Computed values

PBE run on Hf1 N3 Zr2 (001) surface (I4/mmm, tetragonal), 20.4 Å thin film finished: calculated bandgap = 0.00 eV
PW91 run on C54 TiSi2 (Fddd, orthorhombic) finished: calculated bandgap = 0.00 eV [experiment: band gap 0 eV (a metal, no gap)]
rSCAN run on wurtzite GaAs (10-10) surface (P6_3mc, hexagonal), 10.4 Å thin film finished: calculated bandgap = 1.31 eV [experiment: bulk GaAs (zincblende, F-43m): band gap 1.42 eV (300 K, spectroscopic ellipsometry)]
revTPSS run on Al1 Ga5 N6 (Cm, monoclinic) finished: calculated bandgap = 2.13 eV
HSE06 run on hexagonal La2O3 (P-3m1) finished: calculated bandgap = 5.37 eV [experiment: band gap 5.5 eV]
LDA run on AgBiPCl (R3m), sheet, 1 layer finished: calculated bandgap = 0.29 eV
B3LYP run on N3 Sc2 Y1 (001) surface (Cmcm, orthorhombic), 7.0 Å thin film finished: calculated bandgap = 1.80 eV
PBEsol run on Co1 Cr1 Cu1 (Imm2, orthorhombic) finished: calculated bandgap = 0.00 eV
HSE06@PBE run on Cd2SeTe (P3m1), (11-20) surface, 6.8 Å film finished: calculated bandgap = 2.31 eV
HSE06@PBE run on rock-salt MgS (001) surface, 15.5 Å thin film finished: calculated bandgap = 3.89 eV
HSE06@PBE run on Ge1 O6 Si2 (C222, orthorhombic) finished: calculated bandgap = 6.36 eV
r2SCAN run on monoclinic NaOH (010) surface (P2_1/m, monoclinic), 15.2 Å thin film finished: calculated bandgap = 3.11 eV
HSE06+D3(BJ) run on Te, thin (10-11)-oriented layer, thickness ≈ 10 Å, S substituted for the outermost Te finished: calculated bandgap = 0.75 eV
PBE+D3(BJ) run on Cu2 La1 (10-11) surface (P6/mmm, hexagonal), 10.5 Å thin film finished: calculated bandgap = 0.00 eV
LDA run on Al1 Fe3 (110) surface (Fm-3m, cubic), 4.0 Å thin film finished: calculated bandgap = 0.00 eV [experiment: bulk Al1 Fe3 (Fm-3m): band gap 0 eV (metallic, no gap)]
PBE0@PBE run on La1 O4 Sb1 (001) surface (Pbcn, orthorhombic), 7.7 Å thin film finished: calculated bandgap = 4.65 eV
PBE+D3(BJ) run on Sb4SeTe5 (C2/m) (remark: doubtful: the gap is so narrow that the bands may be crossed or inverted) finished: calculated bandgap = 0.03 eV
HSE06@PBE run on Ge1 O4 Zr1 (010) surface (Cmmm, orthorhombic), 16.7 Å thin film finished: calculated bandgap = 2.89 eV
HSE06 run on Al1 As1 Ga2 P2 (010) surface (Cm, monoclinic), 7.8 Å thin film finished: calculated bandgap = 1.91 eV
r2SCAN+rVV10 run on 3R-WS2 (R3m), sheet, 2 layers finished: calculated bandgap = 1.51 eV [experiment: WS2 (R3m): optical gap 2.12 eV (nanostructure, 1 layer, 12 K, reflection contrast)]
WC run on BiSb (R3m) finished: calculated bandgap = 0.00 eV
vdW-DF-cx run on SnCuO2 (P4mm) finished: calculated bandgap = 0.00 eV
HSE06 run on Bi1 Sb1 Sn1 Te4, nanosheet finished: calculated bandgap = 0.93 eV
HSE06@PBE run on vacancy-ordered double perovskite Cs2SnCl6 finished: calculated bandgap = 3.96 eV [experiment: optical gap 4.66 eV (diffuse reflectance)]
HSE06 run on Pb2 Se1 Te1 (R-3m, rhombohedral) finished: calculated bandgap = 0.87 eV [experiment: PbSe0.5Te0.5 (alloy, Fm-3m): band gap 0.3 eV (300 K, optical gap)]
HSE06@PBE run on wurtzite MgO (P6_3mc, hexagonal) finished: calculated bandgap = 4.99 eV [experiment: MgO (rock salt, Fm-3m): band gap 7.7 eV]
PBE run on Al1 Cr1 Mo1 (110) surface (I4mm, tetragonal), 6.6 Å thin film (remark: doubtful) finished: calculated bandgap = 0.00 eV
HSE06@PBE run on Al1 As3 Ga2 (010) surface (Imm2, orthorhombic), 18.1 Å thin film finished: calculated bandgap = 1.50 eV
PW91 run on Ba1 Ca1 F4 (11-20) surface (R-3m, rhombohedral), 8.3 Å thin film finished: calculated bandgap = 5.51 eV
rSCAN run on Co1 Ge3 Ni2 Si3 (Imm2, orthorhombic) finished: calculated bandgap = 0.00 eV
r2SCAN run on Ba1 Hg1 (110) surface (Pm-3m, cubic), 17.3 Å thin film finished: calculated bandgap = 0.00 eV [experiment: bulk Ba1 Hg1 (CsCl type, Pm-3m): band gap 0 eV (a metal, no gap)]
revPBE run on Al1 C1 Si1 Ta1 (11-20) surface (R3m, rhombohedral), 7.6 Å thin film finished: calculated bandgap = 0.00 eV